Calculated properties

Ni5AuZn6 in #47, under uniaxial strain of +1% in the [100] direction
functional: PET-OMat-S (machine-learned potential)
volume per atom: 13 Å³/atom

TiVMnCo in #99
functional: PET-OMat-S (machine-learned potential)
volume per atom: 12 Å³/atom

AuCu3-type LaSn3, under uniaxial strain of +2.25% in the [001] direction
functional: DFT-PBE
frequency of the lowest Γ-point optical mode (negative values denote imaginary frequencies): 48.35 1/cm

CsTlF3 in Fm-3m, -1.6% biaxial strain in the (110) plane
functional: AM05
theoretical E_g^dir: 2.593 eV

HgClI in #115
functional: PBE+D3(BJ)
frequency of the lowest Γ-point optical mode (negative values denote imaginary frequencies): 10.95 1/cm

HfNbIr2O8 in #12
functional: LDA (VWN)
electronic DOS in a window of about ±0.4 eV centered on the Fermi energy: 0.318 states/eV per atom

CdMnSeTe in #8, under uniaxial strain of -1.5% in the [100] direction
functional: DFT-PBEsol
net magnetic moment μ: 0.0 Bohr magnetons per atom

MgSc7 in #187, -2.4% isotropic strain within the (0001) plane
functional: LAK
theoretical bandgap: 0.0 eV

Na3InF6 in #225
functional: DFT (r2SCAN)
volume per atom: 15 Å³/atom

stishovite (SiO2) in P42/mnm, +0.75% shear strain between [110] and [001]
functional: DFT-PBEsol
remark: doubtful: differences from other cells or methods may come from unequal k-meshes, smearings or other settings
frequency of the lowest Γ-point optical mode (negative values denote imaginary frequencies): 217.5 1/cm

B2 MgAg in Pm-3m, -1.5% biaxial strain in the (111) plane
functional: vdW-DF-C09
electronic DOS in a window of about ±0.2 eV centered on the Fermi energy: 0.280 states/eV per atom
mean Fermi velocity ⟨v_F⟩: 13.07 10⁵ m/s
strain energy per atom: 5.172 meV atom⁻¹
half-trace of the in-plane stress tensor (compression negative): -2.913 GPa

WSeTe in #160
functional: PBE+D3(BJ)
ΔH_f: -0.3 eV atom⁻¹

cubic BaSnO3 in #221, initially R3m
functional: DFT-PBEsol
theoretical E_g^dir: 1.216 eV
experimental value: smallest direct gap = 3.5 eV (single crystal, onset of direct absorption, approximate, ellipsometry)

NbN in #109
functional: SevenNet-0 (machine-learned potential)
elastic stiffness constant C44: 128.6 GPa
Poisson's ratio (Hill): 0.298
longitudinal wave speed c_L in a polycrystal: 7.913 km/s
polycrystalline transverse sound velocity: 4.243 km/s
elastic Debye temperature θ_D: 632.8 K
experimental value: NbN (hexagonal epsilon-NbN, P63/mmc): Poisson's ratio = 0.272 (ceramic, 300 K, ultrasonic interferometry), longitudinal speed of sound = 8.77 km/s (ceramic, 300 K, ultrasonic interferometry), transverse speed of sound = 4.91 km/s (ceramic, 300 K, ultrasonic interferometry), Debye temperature = 738 K (ceramic, 300 K, from elastic constants, ultrasonic interferometry)

Hg3Zn2Se2Te3 in #160, under uniaxial strain of -1.2% in the [11-20] direction
functional: DFT-PBE
volume per atom: 31 Å³/atom

ordered Cd0.25Zn0.75O in #215
functional: TPSS
conduction-band effective mass: 0.07 m0

ordered GaP0.75As0.25 in #115
functional: GW (G0W0@PBEsol)
theoretical bandgap: 1.8 eV
experimental value: GaP0.75As0.25 (alloy, F-43m): band gap = 2.12 eV (300 K, indirect, single-crystal epitaxial film, optical measurement)

Sn2Ge2SSe3 in Pm, +2.4% uniaxial strain along [100], other dimensions held
functional: PBEsol0
remark: doubtful: the k-points may have missed a band edge, or a crossing of bands
theoretical bandgap: 1.9 eV

body-centered cubic Pd
functional: SevenNet-0 (machine-learned potential)
volume per atom: 16 Å³/atom
experimental value: Pd (Fm-3m): volume = 14.75 Å³/atom (diffraction)

PtPd2NiSi4 in Pm, +1.5% uniaxial strain along [010]
functional: DFT-PBE
volume per atom: 15 Å³/atom

TiO2 in P3221
functional: PET-MAD-S 1.6 (machine-learned potential)
volume per atom: 20 Å³/atom
experimental value: TiO2 (P42/mnm): volume = 10.39 Å³/atom (diffraction)

InGa3TeSe3 in #156
functional: HSE03
theoretical E_g^dir: 0.811 eV

ordered Ge0.5Sn2.5N4 in #216, +3% axial strain along [001] at fixed cross-section
functional: SCAN
strain energy per atom: 9.739 meV atom⁻¹
uniaxial stress (tension positive): 8.447 GPa

InGaS2, sheet, +2% biaxial strain in its plane
functional: DFT (LDA)
remark: doubtful
ionization energy: 6.2 eV